With MACE-MPA-0 (machine-learned potential), we obtain for orthorhombic CoB (space group Pnma, orthorhombic) (+3% biaxial strain in the (010) plane, other dimensions held) (remark: without LO-TO splitting) a maximum zone-center phonon frequency (no LO-TO splitting) of 631 1/cm.

Calculations on cubic BaGa2 (space group Fd-3m, cubic) with PBEsol (remark: without LO-TO splitting) yield a maximum zone-center phonon frequency (no LO-TO splitting) of 161 1/cm.

Calculations on trigonal BAl3N2As2 (space group P3m1, trigonal) with HSE06 (remark: without LO-TO splitting) yield a maximum zone-center phonon frequency (no LO-TO splitting) of 795 1/cm.

Calculations on rhombohedral Zr2GaP (space group R-3m, rhombohedral) with HSE12 (remark: without LO-TO splitting) yield a maximum zone-center phonon frequency (no LO-TO splitting) of 380 1/cm.

Calculations on RbY2TlS4 (space group P-6m2) with PBEsol (remark: without LO-TO splitting) yield a maximum zone-center phonon frequency (no LO-TO splitting) of 306 1/cm.

Calculations on trigonal WHfSe3Te (space group P3m1, trigonal) with rVV10 (remark: without LO-TO splitting) yield a maximum zone-center phonon frequency (no LO-TO splitting) of 267 1/cm.

With GFN1-xTB (tight binding), we obtain for orthorhombic ordered GaP0.25As0.5Sb0.25 (space group Pmm2, orthorhombic) (remark: without LO-TO splitting) a maximum zone-center phonon frequency (no LO-TO splitting) of 302 1/cm.

Calculations on rhombohedral Pb2MgSnTe4 (space group R3m, rhombohedral) (+2% biaxial strain in the (11-20) plane, other dimensions held) with PBEsol (remark: without LO-TO splitting) yield a maximum zone-center phonon frequency (no LO-TO splitting) of 190 1/cm.

When H2 (P63/mmc) is measured, the highest zone-centre phonon is 4150 cm⁻¹ (coherent Raman spectroscopy of the Q1(0) vibron). Calculations on tetragonal H (space group I4/mmm, tetragonal) with HSE06+D3 (remark: without LO-TO splitting) yield a maximum zone-center phonon frequency (no LO-TO splitting) of 4356 1/cm.

With HSE06, we obtain for tetragonal Y6InAgZn4 (space group I4/mmm, tetragonal) (remark: without LO-TO splitting) a maximum zone-center phonon frequency (no LO-TO splitting) of 176 1/cm.

With PBEsol, we obtain for Cu4Hg2SiGeS8 (space group Pm) (-1% uniaxial strain along [100]) (remark: without LO-TO splitting) a maximum zone-center phonon frequency (no LO-TO splitting) of 496 1/cm.

Calculations on TiSn3SSe7 (space group P3m1) with rVV10 (remark: without LO-TO splitting) yield a maximum zone-center phonon frequency (no LO-TO splitting) of 293 1/cm.

Calculations on monoclinic BaHBrCl (space group Pm, monoclinic) (at 4 GPa) with SevenNet-l3i5 (machine-learned potential) (remark: without LO-TO splitting) yield a maximum zone-center phonon frequency (no LO-TO splitting) of 4167 1/cm.

With r²SCAN, we obtain for tetragonal CdZn2STe2 (space group I-4m2, tetragonal) (+3% uniaxial strain along [001], other dimensions held) (remark: without LO-TO splitting) a maximum zone-center phonon frequency (no LO-TO splitting) of 251 1/cm.

Calculations on Rb4I3BrF4 (space group Amm2) with PBEsol (remark: without LO-TO splitting) yield a maximum zone-center phonon frequency (no LO-TO splitting) of 276 1/cm.

With EAM (force field), we obtain for hexagonal TiCu2 (space group P6/mmm, hexagonal) (remark: without LO-TO splitting) a maximum zone-center phonon frequency (no LO-TO splitting) of 238 1/cm.